Computed values

formula & space group & case & method & remark & result & lab value \\
\hline
Nb$_3$Ru & Cmcm, orthorhombic & +2% isotropic strain within the (001) plane & DFT (PBEsol) & - & near-Fermi-level density of states (DOS, window half-width ≈ 0.2 eV) 0.604 states/eV per atom; energy difference ΔE with respect to the unstrained lattice 11.71 meV per atom; mean in-plane stress σ$_∥$ (positive = tensile) 5.928 GPa & - \\
RuIrAg$_3$Al$_5$ & Cm, monoclinic & - & r2SCAN+SOC & doubtful: it includes the strain energy of another functional's geometry & E$_{form}$ -0.3 eV/atom & - \\
Pd$_4$Cu$_5$ & I4/mmm, tetragonal & - & DFT (r2SCAN) & - & calculated bandgap energy 0.0 eV & - \\
MoFe$_3$B$_4$ & Cm, monoclinic & - & DFT (r2SCAN) & - & E$_{form}$ -0.3 eV/atom & - \\
Fe$_7$Mn & Pmmm, orthorhombic & - & DFT-LDA & - & magnetization M 2.1 Bohr magnetons per atom & - \\
S & P3$_2$21, trigonal & at 1 gigapascals & rev-vdW-DF2 & - & average electron effective mass 0.52 mₑ & - \\
Li4IrO4 & I4/m & - & HISS & not the ground state; doubtful & average electron effective mass 3.69 mₑ & - \\
PbHg$_2$ZnTe$_4$ & I$\bar{4}$, tetragonal & - & sX-LDA & - & V/N 36 Å³/atom & - \\
TaMo$_7$ & P4/mmm, tetragonal & uniaxially strained by -2.4% along [110], zero transverse strain & BLYP & doubtful & near-Fermi-level density of states (DOS, window half-width ≈ 0.2 eV) 0.529 states/eV per atom & - \\
RbLiGeF$_6$ & P312, trigonal & +1% isotropic strain within the (11$\bar{2}$0) plane & PBEsol0 & - & calculated lowest direct band-gap energy E$_{dir}$ 9.393 eV; optical transition energy (median) 19.36 eV & - \\
Nb$_4$MnCrB$_4$ & P4/m, tetragonal & - & DFT (PBEsol) & without LO-TO splitting & highest optical phonon frequency at Γ 687 1/cm & - \\
HfSn$_3$S$_7$Se & R3m, rhombohedral & -2.4% isotropic strain within the (0001) plane & TASK & - & average electron effective mass 0.41 mₑ & - \\
PbHfSiO$_5$ & C2/c, monoclinic & at the lattice parameters of CaHfSiO$_5$ & TASK & - & hole effective mass m$_h$* harmonically averaged over directions 1.101 mₑ & - \\
ordered Ta$_{1.5}$Nb$_{0.5}$SnS$_6$ & P1, triclinic & - & hybrid DFT (HSE06) & - & calculated lowest direct band-gap energy E$_{dir}$ 1.188 eV & - \\
B$_6$NP$_4$As & P3m1, trigonal & - & evGW0@r2SCAN & - & calculated bandgap energy 1.3 eV & - \\
ordered K$_{0.5}$Na$_{0.5}$TaO$_3$ & Amm2, orthorhombic & +1.5% isotropic strain within the (100) plane & HSE06@PBE & - & calculated bandgap energy 4.1 eV & - \\
Mn2Pt3Al & P4mm & - & PET-OMat-S (machine-learned potential) & - & V/N 15 Å³/atom & - \\
alpha-KrF$_2$ & - & - & r2SCAN+D3(BJ) & doubtful & cell length a 4.108 Å & a = 4.179, c = 6.489 Å (single crystal, 148 K, single-crystal X-ray diffraction) \\
Sc$_6$Cu$_2$ZnAg$_3$ & I4mm, tetragonal & - & SevenNet-l3i5 (machine-learned potential) & - & compression modulus 77 GPa & - \\
In$_5$BP$_3$Sb$_3$ & P3m1, trigonal & - & DFT (PBEsol) & without LO-TO splitting & highest optical phonon frequency at Γ 662 1/cm & - \\
SrFeBi$_2$O$_6$ & R3, rhombohedral & moments aligned ↑↑↓ & AM05 & - & magnetization M 0.1 Bohr magnetons per atom & - \\
CoAg3Al3 & R3m & - & v2-sregTM & - & magnetization M 0.2 Bohr magnetons per atom & - \\
TaAsP & P2/c, monoclinic & +1.6% strain applied along the [010] axis & r2SCAN-L & - & V/N 17 Å³/atom & - \\
YAuSTe & R-3m & - & HSE06+D3(BJ) & doubtful: it includes the strain energy of another functional's geometry & E$_{form}$ -1.3 eV/atom & - \\
HfPt$_2$S$_2$Se$_4$ & P3m1, trigonal & at 0.5 gigapascals & HSE12s & - & calculated bandgap energy 0.6 eV & - \\
Ag$_2$CuInS$_4$ & I$\bar{4}$2m, tetragonal & - & r2SCAN-L & doubtful: the average over energy may be far from the value at the Fermi level itself, and can even change the other way & near-Fermi-level density of states (DOS, window half-width ≈ 0.2 eV) 0.732 states/eV per atom & - \\
Co$_4$Pt$_5$Cu & P4/mmm, tetragonal & +3% isotropic strain within the (001) plane & hybrid DFT (HSE06) & - & calculated bandgap energy 0.0 eV & - \\
NbRu$_4$Al$_3$ & Cmmm, orthorhombic & +0.8% isotropic strain within the (100) plane & DFT (r2SCAN) & - & longest Nb–neighbour distance in the first coordination sphere 3.084 Å; strain component in the direction normal to (100) -0.530 % & - \\
L12 CrPd$_3$ & - & +0.8% isotropic strain within the (001) plane & DFT (r2SCAN) & - & calculated bandgap energy 0.0 eV & - \\
Zn$_5$Ir$_6$Al & Immm, orthorhombic & -1% strain applied along the [100] axis & DFT (PBEsol) & - & V/N 13 Å³/atom & - \\
SnPt$_2$S$_2$Se$_4$ & Cm, monoclinic & - & r2SCAN+D3(BJ) & - & V/N 22 Å³/atom & - \\
ordered Mg$_{0.25}$Cd$_{0.25}$Zn$_{0.5}$Se & I$\bar{4}$2m, tetragonal & - & DFT (PBEsol) & - & compression modulus 57 GPa & - \\